Computed values

With DFT-PBEsol, we obtain for AuRu2Ti3 (P4/mmm) a V/N of 15.0 Å^3/atom.
Calculations on Mg2ZnO3 (I4/mmm) (at 8 GPa) with DFT-r2SCAN yield a V/N of 9.0 Å^3/atom.
With DFT (LDA), we obtain for NiHfSi (P4/nmm) a V/N of 14.0 Å^3/atom.
With DFT-HSE06, we obtain for Pb3CdSe3Te (R3m) a V/N of 32.8 Å^3/atom.
Calculations on GaAl2Sc3N6 (P3m1) with DFT-PBEsol yield a V/N of 12.4 Å^3/atom.
In experiments on unstrained AgInO2 (R-3m), the volume is 14.63 Å³/atom (diffraction). Calculations on delafossite AgInO2 (R-3m) (-1% uniaxial strain along [11-20]) with MACE-MPA-0 (machine-learned potential) yield a V/N of 15.5 Å^3/atom.
Experiment gives SiP (Cmc21) a volume of 20.64 Å³/atom (293 K, diffraction). With HSE06+D3(BJ), we obtain for SiP (R-3m) a V/N of 19.1 Å^3/atom.
Measurements on Ga2O3 (C2/m) at ambient pressure find a volume of 10.44 Å³/atom (273 K, diffraction). With GFN1-xTB (tight binding), we obtain for Ga2O3 (Ia-3) (at 1.5 GPa) a V/N of 10.7 Å^3/atom.
With PET-OMAD-S (machine-learned potential), we obtain for Mg2CdO3 (P-3m1) a V/N of 10.6 Å^3/atom.
Calculations on Ag2LiRbTe2 (P-3m1) with DFT-PBEsol yield a V/N of 26.8 Å^3/atom.
Calculations on LaAuO2 (R-3m) (+1.5% biaxial strain in the (0001) plane) with DFT-PBEsol yield a V/N of 19.3 Å^3/atom.
Calculations on Sr2CAs2ClBr (Cm) with DFT-PBEsol yield a V/N of 28.4 Å^3/atom.
With DFT-HSE06, we obtain for In3PAsSb (C222) a V/N of 29.6 Å^3/atom.
With DFT-PBEsol, we obtain for PdRb2AsP (P21/m) (-1.2% biaxial strain in the (001) plane) a V/N of 28.6 Å^3/atom.
Calculations on MoTi2S5Se (Cm) with r2SCAN+D3(BJ) yield a V/N of 18.9 Å^3/atom.
With PET-OMat-S (machine-learned potential), we obtain for Sn3Ge2Si3 (P3m1) a V/N of 26.8 Å^3/atom.